DFT results

When α-V2O5 (Pmmn) is calculated with rVV10 (remark: without LO-TO splitting), the ω<sub>max</sub>(Γ) is 991 1/cm. In the lab, V2O5 (Pmmn) shows a highest zone-centre phonon of 996 cm⁻¹ (layered V2O5 (PDF 41-1426), powder, operando Raman spectroscopy).
We ran PET-OMat-S (machine-learned potential) on TaNb<sub>3</sub>VN<sub>5</sub> (P3m1) (remark: without LO-TO splitting) and found that its ω<sub>max</sub>(Γ) is 658 1/cm.
We ran PET-OMAD-S (machine-learned potential) on VIrGe (F-43m) (remark: without LO-TO splitting) and found that its ω<sub>max</sub>(Γ) is 239 1/cm.
When Mg<sub>3</sub>Al<sub>3</sub>Sb<sub>3</sub>SO<sub>2</sub> (Cm) (fixed Cd<sub>3</sub>Al<sub>3</sub>Sb<sub>3</sub>SO<sub>2</sub> cell) is calculated with DFT (r2SCAN) (remark: without LO-TO splitting), the ω<sub>max</sub>(Γ) is 668 1/cm.